First-principles data

Co6Ga5Al [Cmmm] by r2SCAN -> cell parameter a 4.017 Å, lattice parameter b 12.05 Å, unit-cell edge length c 5.681 Å
3R-CuAlO<sub>2</sub> by r2SCAN -> cell parameter a 2.845 Å, unit-cell edge length c 16.94 Å; vs experiment: a = 2.863, c = 16.979 Å (diffraction)
strontium niobium nitride Sr<sub>2</sub>NbN<sub>3</sub> [C2/c, #15] by HSE06 -> cell parameter a 6.018 Å, lattice parameter b 11.22 Å, unit-cell edge length c 12.55 Å, angle β between the conventional lattice vectors a and c 92.42 °; vs experiment: a = 5.986, b = 11.227, c = 12.546 Å (cell quoted from ICSD 51028, on the paper's own axes)
Ba3Ca3As2P4 [P-62m], Sb substituting for As, 1 in 6 by HSE06 -> cell parameter a 8.111 Å, unit-cell edge length c 6.286 Å, ⟨d<sub>NN</sub>⟩ at the dopant site 2.742 Å, relative change in volume per atom 1.119 %